When sphalerite (zinc(II) sulfide) (+1% isotropic strain within the (111) plane) is calculated with DFT-LDA, the volume is 19.2 Å³ per atom. Experimentally, unstrained ZnS (F-43m) has a volume of 19.84 Å³/atom (diffraction).
When cesium sodium iron chloride double perovskite is calculated with DFT-LDA, the largest spin moment on one atom is 3.881 μB. As measured, it has an ordered moment of 3.4 μB (for Fe, 1.5 K, neutron powder diffraction).